Calculated properties

Formula & Space group & System & Functional & Remark & Result & expt. \\
\hline
monoclinic Al$_{2}$Mg$_{3}$P$_{4}$ & C2/c & at 6 GPa & HSE & - & onset of the high-absorption region (α ≥ 10/μm) 3.412 eV; reflectance (589 nm) 26.22 %; refractive index n (λ = 589 nm) 3.099; extinction coefficient κ (λ = 589 nm) 0.001; refractive index n (λ = 193 nm) 2.033; extinction coefficient κ (λ = 193 nm) 2.961 & - \\
vacancy-ordered double perovskite cesium hexabromotellurate(IV) & - & - & CHGNet 0.3.0 (machine-learned potential) & - & isotropic aggregate V$_{P}$ 1.530 km s⁻¹; transverse acoustic velocity v$_{T}$ in polycrystalline form 0.611 km s⁻¹; Debye temperature Θ$_{D}$ from the average sound velocity 60.27 K & - \\
L21 Ru$_{2}$TiSi & - & uniaxial [110] strain of +0.5% & TM & - & V/N 13.2 Å³ per atom & - \\
monoclinic GaNi$_{4}$Ca$_{4}$ & C2/m & - & MACE-MPA-0 (machine-learned potential) & - & modulus of rigidity (Hill average) 27.82 GPa; aggregate Young's modulus Y (VRH) 69.77 GPa; Poisson's ratio (Hill) 0.254; isotropic aggregate V$_{P}$ 4.530 km s⁻¹; transverse acoustic velocity v$_{T}$ in polycrystalline form 2.601 km s⁻¹; Debye temperature Θ$_{D}$ from the average sound velocity 312.5 K & - \\
HgSiSe & P3m1 & at 1 GPa & GGA-PBEsol & - & D(E) averaged from about 0.2 eV below to about 0.2 eV above E$_{F}$ 0.299 states/eV per atom; mean Fermi velocity ⟨v$_{F}$⟩ 8.322 10⁵ m/s & - \\
trigonal silver gallium disulfide (AgGaS$_{2}$) & P3m1 & in the AgAlS$_{2}$ lattice & GGA-PBEsol & - & single-crystal elastic constant C33 212.8 GPa; single-crystal elastic constant C44 16.12 GPa; Poisson's ratio (Hill) 0.365; isotropic aggregate V$_{P}$ 4.876 km s⁻¹; transverse acoustic velocity v$_{T}$ in polycrystalline form 2.251 km s⁻¹; Debye temperature Θ$_{D}$ from the average sound velocity 288.8 K & unstrained AgGaS2 (I-42d): Poisson's ratio = 0.37, Debye temperature = 255 K (T → 0 K) \\
cubic Zn$_{6}$NAsBi$_{2}$ & Fm$\bar{3}$m & - & r²SCAN & - & formation enthalpy 0.27 eV per atom & - \\
triclinic C$_{20}$H$_{10}$N$_{4}$S$_{2}$ & P$\bar{1}$ & at 1 GPa & r2SCAN+D3(BJ) & - & unit cell dimension a 3.655 Å; lattice parameter b 6.937 Å; lattice parameter c 14.79 Å; ρ$_{calc}$ 1.650 g/cm³; mean NN distance 1.200 Å; smallest first-neighbour distance of hydrogen 1.024 Å & - \\
monoclinic Mo$_{4}$W$_{2}$Nb & C2/m & at 4 GPa & GGA-PBEsol & - & D(E) averaged from about 0.2 eV below to about 0.2 eV above E$_{F}$ 0.488 states/eV per atom & - \\
ZrVNbSb & I4/mmm & - & WC & doubtful: it includes the strain energy of another functional's geometry & formation enthalpy -0.15 eV per atom & - \\
rhombohedral Fe$_{6}$Si & R$\bar{3}$m & at 7.5 GPa & LDA & - & D(E) averaged from about 0.2 eV below to about 0.2 eV above E$_{F}$ 0.877 states/eV per atom; spin polarisation in the vicinity of the Fermi level 48.57 %; largest on-site spin moment 2.255 μB & - \\
trigonal Zn$_{2}$Cr$_{4}$CS & P$\bar{3}$m1 & - & GGA-PBEsol & not the ground state & V/N 11.5 Å³ per atom & - \\
Zr2Nb4Mo2Si3Ge & C2 & - & PET-OMAD-S (machine-learned potential) & - & V/N 16.4 Å³ per atom & - \\
InGa4P2As3 & Imm2 & - & HSE & - & calculated minimum direct band gap 1.402 eV & - \\
MnAu2Ag6 & P-1 & - & GGA-PBEsol & - & calculated E$_{g}$ 0.00 eV & - \\
Ca2ZnNSb & P21/m & on the lattice of Sr2ZnNSb & HSE & - & calculated E$_{g}$ 1.05 eV & - \\
wolframite-type NiMoO4 & P2/c & -0.8% uniaxial strain along [010] & HSE & - & distance from Ni to its farthest first-shell neighbor 2.099 Å; mean strain normal to the load axis 0.257 % & - \\
tetragonal In$_{2}$Cu$_{9}$Ge & P4/mmm & ε$_{biax}$ = +1% in the (110) plane & BEEF-vdW & - & calculated E$_{g}$ 0.00 eV & - \\
Au3NbSe3Te & R3m & - & HSE & - & ρ$_{calc}$ 7.520 g/cm³; mean NN distance 2.541 Å; unit cell dimension a 8.804 Å; lattice parameter c 10.35 Å; mean bond length between the Au site and its 6 nearest neighbours 2.774 Å & - \\
RbNaPb2Sb2 & P3m1 & - & r²SCAN & - & m$_{h}$* (harmonic average over directions) 0.307 m0 & - \\
orthorhombic copper aluminium ditelluride (CuAlTe$_{2}$) & Ama2 & - & HSE & - & calculated E$_{g}$ 0.72 eV & CuAlTe2 (I-42d): band gap = 2.06 eV (approximate) \\
orthorhombic indium(II) sulfide (InS) & Pnnm & +2.25% [010]/[100] shear strain & r²SCAN & - & optical transition energy (median) 4.635 eV; strain energy 1.203 meV atom⁻¹; σ$_{shear}$ 0.682 GPa & - \\
tetragonal AlCo$_{4}$Mn$_{2}$Ge & P4/mmm & ε = +3% along [001], all other strain components zero & MVS & - & magnetization M 1.36 μB per atom & - \\
purple plague (gold dialuminide) & - & uniaxial [110] strain of -2% & MACE-MPA-0 (machine-learned potential) & - & V/N 18.4 Å³ per atom & unstrained AuAl2 (Fm-3m): volume = 18.00 Å³/atom (diffraction) \\